{"formula": "MgGa2GeN4", "sg": "#121", "xc": "DD-r²SCANH with spin-orbit coupling", "calculated band gap [eV]": 3.97}
{"formula": "CuAsTe", "sg": "#62", "xc": "HSE06 with spin-orbit coupling", "calculated band gap [eV]": 0.00}
{"formula": "SrNH", "sg": "#62", "xc": "HSE06", "calculated band gap [eV]": 3.17}
{"formula": "Ba3Er2O5I2", "sg": "I4/mmm", "xc": "HSE06", "remark": "4f levels left out", "calculated band gap [eV]": 5.02}
{"formula": "HfGeO4", "sg": "#88", "xc": "HSE06", "calculated band gap [eV]": 6.25}
{"formula": "BaZnAsF", "sg": "#129", "xc": "r²SCAN+rVV10", "calculated band gap [eV]": 0.57}
{"formula": "BaTeO3", "sg": "P21/m", "xc": "HSE06", "calculated band gap [eV]": 3.89, "observed": "optical gap = 3.8 eV (from a Tauc plot for direct transitions, at an unstated temperature, by diffuse reflectance, on a powder)"}
{"formula": "BiScO4", "sg": "#13", "xc": "HSE06 with spin-orbit coupling", "calculated band gap [eV]": 2.63}
{"formula": "AuAl7W12O48", "sg": "#1", "xc": "HSE06", "calculated band gap [eV]": 2.13}
{"formula": "SrGa4O7", "sg": "#15", "xc": "DD-r²SCANH with spin-orbit coupling", "calculated band gap [eV]": 6.06}
{"formula": "BiCuW2O8", "sg": "#2", "xc": "an optimally tuned hybrid with spin-orbit coupling", "calculated band gap [eV]": 2.67, "observed": "smallest direct gap = 1.97 eV (triclinic, powder, steady-state photoluminescence)"}
{"formula": "Al4TiO8", "sg": "#12", "xc": "HSE06", "calculated band gap [eV]": 4.26}